Computed values

PBEsol+D3 predicts that Au3 Bi2 H3 La3 Sb1 (space group R3) has a ΔEf of -0.71 eV per atom. HISS gives TiMo7 (space group P4/mmm) (-2% biaxial strain in the (001) plane) a computed E_gap of 0.00 eV. AM05 gives Al1 Nb1 Ta1 Ti1 (space group F-43m) (on the lattice of TiTaMoAl) an electronic DOS in a window of about ±0.2 eV centered on the Fermi energy of 0.853 states/eV per atom and an average Fermi velocity of 3.080 10⁵ m/s. SCAN+rVV10 gives B2 Ba2 Cd1 O6 (space group C2/m) a ΔEf of -2.79 eV per atom. HSE06 predicts that ordered In0.5Ga0.25Al0.25P (space group Cm) (-3.6% biaxial strain in the (100) plane) has a computed Eg^dir of 1.927 eV. LDA predicts that Ag4 Cu1 (space group Immm) (remark: doubtful: it includes the strain energy of another functional's geometry) has a ΔEf of 0.09 eV per atom. HSE06 gives Ag1 Cu3 (space group I4/mmm) an electronic DOS in a window of about ±0.2 eV centered on the Fermi energy of 0.232 states/eV per atom and an average Fermi velocity of 13.80 10⁵ m/s. PET-OMAD-S (machine-learned potential) gives Ga2 Pd1 (space group Fm-3m) (remark: without LO-TO splitting) a highest optical phonon frequency at Γ of 181 cm⁻¹. In experiments on unstrained SiC (cubic, F-43m), the smallest direct gap is 6.0 eV (300 K). r2SCAN predicts that 4H-SiC (+1.6% uniaxial strain along [11-20]) has a computed Eg^dir of 3.761 eV. r2SCAN predicts that Mg1 Si2 (space group R-3m) has a basal-plane resistivity due to electron-phonon scattering at room temperature of 43.88 μΩ·cm, a phonon-induced electrical resistivity in the c direction at room temperature of 21.37 μΩ·cm, an electron-phonon coupling parameter of 0.614 and an electron MFP at room temperature of 6.213 nm. When unstrained LiCu3TiTe4 (P-43m) is measured, a = 5.983 Å (single crystal, 293 K, single-crystal X-ray diffraction). r2SCAN gives LiCu3TiTe4 (space group P-43m) (+1.5% biaxial strain in the (111) plane) a lattice parameter a of 6.120 angstrom, a volumetric mass density of 5.479 g cm⁻³, a mean nearest-neighbour (NN) spacing of 2.618 angstrom, a shortest center-to-vertex distance in the Cu coordination polyhedron of 2.621 angstrom, a maximum distance from Cu to its first-shell neighbors of 2.648 angstrom and a strain perpendicular to the (111) plane of -1.391 %. MACE-MPA-0 (machine-learned potential) gives Mg1 Ta1 Ti1 (space group P4/nmm) a modulus of rigidity (Hill average) of 27.90 GPa, a Hill-averaged Young's modulus of 74.18 GPa, an elastic stiffness constant C11 of 96.64 GPa, an elastic stiffness constant C12 of 65.83 GPa, an elastic stiffness constant C13 of 65.11 GPa and an elastic stiffness constant C33 of 75.93 GPa. HISS+SOC gives Au1 F6 Ta1 (space group P42/mcm) a computed Eg^dir of 4.073 eV. PBEsol predicts that pyrochlore Lu2Ti2O7 (+0.5% biaxial strain in the (001) plane) has a V/N of 11.3 A^3/atom. r2SCAN gives O6 Pb1 Sn1 Ti2 (space group I4mm) (remark: doubtful: two programs disagree under PBEsol) a Poisson's ratio (Hill) of 0.257, a vL (polycrystal) of 4.547 km/s, a vt (polycrystal) of 2.599 km/s and a Debye temperature (elastic) of 363.1 K. PET-OMAD-S (machine-learned potential) predicts that alpha-AgGaO2 (space group R-3m) (+1% uniaxial strain along [11-20]) has a frequency of the lowest Γ-point optical mode (negative values denote imaginary frequencies) of 79.86 cm⁻¹. PBEsol gives Sc4GaN5 (space group Immm) a vt (polycrystal) of 5.418 km/s and a Debye temperature (elastic) of 806.8 K. PBEsol predicts that As5 B2 Ga3 (space group R3m) (remark: without LO-TO splitting) has a highest optical phonon frequency at Γ of 642 cm⁻¹. SCAN+rVV10 gives Cd1 Ge1 O4 Sn1 (space group Pmc21) a ΔEf of -1.47 eV per atom. As measured, SrNbO3 (Pnma) has a volume of 13.07 Å³/atom (diffraction). r2SCAN gives SrNbO3 (space group R-3c) a V/N of 13.1 A^3/atom. r2SCAN predicts that Ag2 Be1 Sn1 Te4 (space group I-42m) has a ΔEf of -0.21 eV per atom. PBEsol gives Ag2 Al4 Mo1 Nb1 (space group P-4m2) (on the lattice of NbMoCu2Al4) an electrical resistivity at 300 K of 38.6 μΩ·cm. HSE12s gives Pd1 Pt1 (space group C2/m) a frequency of the lowest Γ-point optical mode (negative values denote imaginary frequencies) of 92.30 cm⁻¹. PBEsol predicts that C1 Ta1 Zr1 (space group P31m) has a ΔEf of -0.56 eV per atom.